Au2BiSn (P-6m2) by MACE-MPA-0 (machine-learned potential) (remark: without LO-TO splitting) → highest-frequency Γ mode without LO–TO splitting 134 cm⁻¹
HfCu (P-6m2) by DFT (PBE) → E_f 0.17 eV/atom
MoS4W (P-6m2), (0001) biaxial strain, ε = +1% by PET-OMat-S+D3(BJ) (machine-learned potential) → average volume per atom 17.8 Å^3/atom
O5Ti4 (I4/m), at p = 6 GPa by PW91 → average volume per atom 9.9 Å^3/atom
Cs2Ag2TiSe4 (P42/mcm) by DFT (PBEsol) → static dielectric constant 8.8
Na2PdC2 (P-3m1) by DFT (LDA) (remark: without LO-TO splitting) → highest-frequency Γ mode without LO–TO splitting 1895 cm⁻¹ [expt.: highest zone-centre phonon = 1862 cm⁻¹ (powder, Raman)]
Zr2GeSiO8 (I-4), -1.2% uniaxial strain along [110] by PW91 → average volume per atom 10.4 Å^3/atom
fcc gold by DFT (PBEsol) → C44 36.37 GPa [expt.: C44 = 45.4 GPa (single crystal, 0 K)]